Ca3Ag8BeV16O48 [P1] by DFT-PBEsol => density 4.11 g/cm³, energy above competing phases 25 meV/atom
PON [I2_12_12_1] by DFT-r2SCAN => density 2.72 g/cm³, energy above competing phases -56 meV/atom, cohesive energy 4.96 eV/atom
TeO2 [P2_1/c], pH: 7 by a Pourbaix diagram (r2SCAN+rVV10, with tabulated energies of ions and oxides) => driving force to decompose in water at pH 7 and 1.23 V 0.29 eV per atom, share of its atoms other than O and H that dissolve or leave as gas at pH 7 and 1.23 V 100 %, volume of the solids with oxygen that it turns into at pH 7 and 1.23 V, over its own 0.0
CoNi [P4/nmm] by DFT-r2SCAN => volume 10.6 Å³/atom
Ti9Ta3Pd2Au14C8 [P-3m1] by DFT-r2SCAN => energy of formation -0.59 eV/atom
HfV2N3 [P2/c] by DFT-r2SCAN => net moment 0.00 μB/atom
Li2CaGeO4 [I-42m] by DFT-HSE06 => calculated least direct gap 6.23 eV
palmierite-type Ba3(PO4)2(0001) slab by DFT-r2SCAN => ionization energy 4.50 eV
BaFeO4 [Pnma] by DFT-HSE06 => calculated least direct gap 3.29 eV
Li2CaMo6Se8 [P1] by DFT-r2SCAN => net moment 0.00 μB/atom
PbTeSe3 [R3c] by r2SCAN+rVV10 => binding energy of a hydrogen-like acceptor 6.9 meV, orbital radius of a hydrogen-like acceptor 42.7 Å, binding energy of a hydrogen-like donor 45.9 meV, orbital radius of a hydrogen-like donor 6.1 Å, static permittivity that screens a point charge 24.3
ZrTi5N4 [C2/m] by DFT-r2SCAN => density 5.39 g/cm³, energy above competing phases 85 meV/atom, cohesive energy 6.41 eV/atom, states at Fermi level 0.50 per eV per atom